Ba$_3$Sr$_4$O$_7$ [Immm, No. 71] was studied in DD-r2SCANH with spin-orbit coupling, where its lowest direct band-to-band transition energy minus band gap in DD-r2SCANH equals 0.00 eV.
ferric oxide (Fe$_2$O$_3$) [C2/m, No. 12] was studied in DFT-r2SCAN, where its volume equals 10.9 A^3/atom. Experiment gives Fe2O3 (R-3c) a volume of 10.04 Å³/atom (diffraction).
Gd$_4$Pt$_3$Bi$_4$ [P$\bar{4}$3m, No. 215] was studied in DFT-r2SCAN, where its heat of formation equals -1.07 eV/atom.
ThMnSi [P4/nmm] was studied in DFT-r2SCAN, where its magnetization μ_0M (r2SCAN) equals 0.00 T.
TlFeSe$_2$ [F222, No. 22] was studied in DFT-HSE06, where its calculated minimum vertical gap between the valence and conduction bands equals 1.58 eV.
KNaO [P4/nmm] was studied in DD-r2SCANH, where its calculated E$_g$ equals 5.67 eV.
lutetium oxychloride (LuOCl) [P4/nmm, No. 129] was studied in r2SCAN+rVV10, where its heat of formation equals -3.41 eV/atom. Experimentally, LuOCl (R-3m) has a formation enthalpy of -3.39 eV/atom (powder, 298 K, oxide melt drop solution calorimetry).
sulfuric acid (H$_2$SO$_4$) [C2/c, No. 15] was studied in DFT-HSE06, where its calculated minimum vertical gap between the valence and conduction bands equals 8.72 eV.
CaFeO(PO$_4$) [P2$_1$/c, No. 14] was studied in DFT-r2SCAN, where its calculated E$_g$ equals 2.75 eV.
gadolinium borate (GdBO$_3$) [P2$_1$/c, No. 14] was studied in DFT-r2SCAN, where its volume equals 11.9 A^3/atom. In experiments on GdBO3 (P63/mmc), the volume is 12.60 Å³/atom (diffraction).
Within DFT-r2SCAN, Li$_2$Pd$_5$F$_{12}$ [Immm, No. 71] is found to have a net magnetic moment μ of 0.00 μ_B/atom.
RbBiTi$_2$O$_6$ [R3m, No. 160] (compare: mixture) was studied in LDA against the same mixture, where its ΔE$_{LDA}$ vs. competing-phase mixture equals 40 meV atom⁻¹.
Within r2SCAN+rVV10, Re$_3$Se$_4$Br [P$\bar{1}$, No. 2] is found to have an energy cost of exfoliation per unit area (ΔE$_{exf}$) of 20.9 meV/Å^2.
Within a Pourbaix diagram (r2SCAN+U, with tabulated energies of ions and oxides), CoMnO$_3$(OH) [P2$_1$, No. 4] (pH: 13) is found to have a Pourbaix decomposition energy at pH 13 and 1.23 V of 0.03 eV/atom, a dissolved plus gaseous atom fraction on an O- and H-free basis (pH = 13, E = 1.23 V) of 0.0 % and a volume of O-bearing solid corrosion products normalized to the volume of material consumed (pH 13, 1.23 V) of 0.9.
Within r2SCAN+rVV10, HgPtSe$_3$ [C2/m, No. 12] is found to have a net magnetic moment μ of 0.00 μ_B/atom.
Ag$_2$Mn$_3$Cl$_8$ [R$\bar{3}$m, No. 166] was studied in r2SCAN+U, where its heat of formation equals -1.32 eV/atom.